Computed values

Formula	Space group	System	Method	Remark	Result	measured
YRuO3	Pnma	(001) surface	r2SCAN	-	surface energy 1.68 J m-2	-
LiMgPdSn-type VFeCoAl	-	-	r2SCAN	-	K_0 181 GPa	-
Ba4OF6	P42/nmc	-	HSE06	-	calculated VBM–CBM gap 5.03 eV	-
FeTa4S8	P63/mmc	-	r2SCAN	-	net spin moment 0.26 Bohr magnetons per atom	-
Sn5Se6	C2/m	(001) surface	r2SCAN+rVV10	-	surface energy 0.18 J m-2	-
Sr2Cu2CoO2S2	I4/mmm	-	HSEsol	the magnetic order is undecided	largest atom-resolved magnetic moment 2.46 μB; saturation magnetic polarisation J_s 0.00 T	ordered moment = 3.8 μB (for Co, 5 K, powder neutron diffraction)
BaCa2Si3O9	P-1	-	r2SCAN+rVV10	-	ΔH_f -3.33 eV per atom	-
NaAsTe2	C2/c	-	r2SCAN+rVV10	-	volumetric mass density 4.82 g/cc; energy above the lowest-energy combination of other phases 25 meV atom⁻¹; atomization energy per atom 2.72 eV per atom	-
La2Rh5B4	Fmmm	(133) surface	r2SCAN	-	surface energy 1.73 J m-2	-
LaCr4Al8	I4/mmm	-	r2SCAN	-	volumetric mass density 4.27 g/cc; energy above the lowest-energy combination of other phases 9 meV atom⁻¹; atomization energy per atom 3.88 eV per atom; DOS at E_F 0.27 per eV per atom	-
ThNiGe3 (110) surface	P2/m	nonmagnetic calculation	r2SCAN	-	surface energy 1.14 J m-2	-
Ta4Nb4Ru	I4/mmm	-	r2SCAN	-	mean atomic volume 17.4 A^3/atom	-
dolomite-type CaSn(BO3)2	-	-	HSE06	-	calculated smallest direct gap 6.24 eV; calculated band gap with SOC 5.88 eV	-
BaCuSF	P4/nmm	-	r2SCAN	-	r²SCAN fraction of the positive part of CTE(300 K) compensated by modes with γ_i < 0 0.00 %	-
Ag8Se	I4/mmm	-	r2SCAN	-	ΔH_f 0.00 eV per atom	-
ZrAl4C4	P-3m1	-	r2SCAN	-	calculated VBM–CBM gap 0.00 eV	-